Computed values

r2SCAN+U gives LiFeF4 (Cm) a formation energy of -2.7 eV/atom.

r²SCAN gives mawsonite Cu6Fe2SnS8 a volume per atom of 18 Å³ per atom. Experiment gives Cu6Fe2SnS8 (P-4m2) a volume of 18.22 Å³/atom (diffraction).

r²SCAN gives Heusler ScPt2Sn a D_calc of 12.98 g cm⁻³, an atomization energy per atom of 5.59 eV/atom and an electronic DOS g(E_F) of 0.47 per eV per atom.

HSE gives RbAuBr3 (C2/m) a calculated direct gap E_g^dir of 0.85 eV.

r2SCAN+U predicts that Ni2FeOF5 (Pmn21) (remark: the magnetic order is undecided) has a maximum local magnetic moment of 3.87 μ_B and a magnetization of 0.00 T.

HSE gives CuRe3Te4Br2 (P-1) a calculated direct gap E_g^dir of 1.60 eV.

r²SCAN predicts that Cs2TcCl6 (cesium hexachlorotechnetate(IV)) (Fm-3m) has a D_calc of 3.44 g cm⁻³, a decomposition energy ΔE_d (compound minus competing phases) of -181 meV per atom and an atomization energy per atom of 3.44 eV/atom.

r2SCAN+rVV10 predicts that Cs2Na2SiSe4 (Ibam) has a formation energy of -1.2 eV/atom.

r²SCAN predicts that LiBaMn3N3 (P4/nmm) has a magnetic moment per atom of 0.0 μ_B/atom.

r2SCAN+rVV10 predicts that Ba2SrAg3Sb3 (P6_322) has a volume per atom of 30 Å³ per atom.

HSE gives SrCdO2 (R-3m) a calculated direct gap E_g^dir of 3.66 eV, a D_calc of 6.50 g cm⁻³ and a decomposition energy ΔE_d (compound minus competing phases) of 23 meV per atom.

HSEsol predicts that Ag2SnTe2 (P4/nmm) has a volume per atom of 25 Å³ per atom.